PET-OMat-S (machine-learned potential) predicts that Cr2Fe2Ni [Fmm2, no. 42] has a Hill-averaged shear modulus GH of 61.31 GPa and a Hill Young's modulus EH of 164.8 GPa.

LDA predicts that Pt5NiGe2Si2 [Cm] (-2% biaxial strain in the (001) plane) has a maximum first-shell bond length around nickel of 2.702 Å and a strain perpendicular to the (001) plane of 2.050 %.

WC predicts that Ba2Bi2O5 [P21/c, no. 14] (remark: doubtful) has a hole conductivity effective mass (directional harmonic mean) of 1.233 m0.

GGA-PBE predicts that AlPb2PS6 [Fm-3m] has a near-Fermi-level density of states (DOS, window half-width ≈ 0.2 eV) of 0.576 states/eV per atom.

HSE gives VMoO5 [P4/n] (+2.4% biaxial strain in the (001) plane, other dimensions held) a magnetization M of 0.14 μ_B/atom.

MS2 gives SiO2 [P6422] a calculated minimum vertical band gap of 6.142 eV. In experiments on SiO2 (P42/mnm), the optical gap is 8.75 eV (single crystal, 290 K, optical absorption threshold).

GGA-PBE gives FeLa2O6Sc [P4/mmm, no. 123] (P = 6 GPa) a cell parameter a of 3.937 Å, a unit-cell parameter c of 7.780 Å, a theoretical density of 6.534 g/cm3, a nearest-neighbor distance averaged over all atoms of 2.087 Å, a shortest Fe nearest-neighbour distance of 1.861 Å and a maximum first-shell bond length around iron of 1.969 Å.

PET-OMat-S (machine-learned potential) predicts that HfNbAl6 [C2/m] has a ΔEf of -0.40 eV atom⁻¹.

GGA-PBEsol gives lithium metatantalate [R-3c, no. 167] a volume of 10.5 Å³ per atom. When LiTaO3 (R3c) is measured, the volume is 10.56 Å³/atom (diffraction).

AM05 gives GaSnY [P-62m, no. 189] (remark: doubtful: it includes the strain energy of another functional's geometry) a ΔEf of -0.59 eV atom⁻¹.

GGA-PBEsol predicts that TiSi [Cmmm] has a volume of 14.1 Å³ per atom.

GGA-PBEsol gives orthorhombic perovskite magnesium titanium trioxide [Pnma, no. 62] a volume of 9.8 Å³ per atom. Measurements on MgTiO3 (R-3) find a volume of 10.26 Å³/atom (diffraction).

r²SCAN gives O6RuTiV2 [R3, no. 146] a ΔEf of -2.45 eV atom⁻¹.

HSE06@PBE gives 2H-carborundum [P63mc, no. 186] (hexagonal wurtzite as starting point) a calculated E_gap of 3.20 eV. When SiC (P63mc) is measured, the band gap is 3.3 eV (2H, indirect).

PBE+D3(BJ) predicts that MoSe4W [P-6m2, no. 187] (+1.5% equibiaxial strain in (0001), other strain components zero) has an average electron effective mass of 0.56 m0.

PBEsol+D3(BJ) gives AlGa5N5P [P3m1, no. 156] (remark: doubtful: it includes the strain energy of another functional's geometry) a ΔEf of -0.56 eV atom⁻¹.

SCAN gives Ca2PH [P-6m2] (at 6 GPa) a calculated minimum vertical band gap of 2.055 eV.

r2SCAN+D3(BJ) predicts that Nb2ReS8W [Pmm2, no. 25] has a volume of 18.4 Å³ per atom.

SevenNet-l3i5+D3(BJ) (machine-learned potential) gives HgMgTe3Zn [Imm2, no. 44] (+2% equibiaxial strain in (001), other strain components zero) an energy relative to the unstrained structure of 6.714 meV per atom and a mean in-plane stress (negative in compression) of 1.598 GPa.

GGA-PBE predicts that Al2CHf4N [P-3m1, no. 164] (under biaxial strain of -2.4% in the (0001) plane) (remark: doubtful) has an energy relative to the unstrained structure of 17.12 meV per atom.

CHGNet 0.3.0 (machine-learned potential) predicts that HfZrTi2Se8 [Pmm2] (+2% biaxial strain in the (001) plane, other dimensions held) has an energy relative to the unstrained structure of 6.598 meV per atom and a mean in-plane stress (negative in compression) of 2.070 GPa.

LAK predicts that Ti [Im-3m] has a largest local magnetic moment (spin contribution) of 1.040 μB.

PBE+U predicts that F7FeNiTl2 [Imma, no. 74] has a cell parameter a of 7.761 Å, a lattice parameter b of 10.78 Å and a unit-cell parameter c of 8.366 Å.

HSE06@PBE gives a sheet of CdZnCl4 (+3.6% biaxial strain in its plane) an E_vac − E_CBM of 3.86 eV.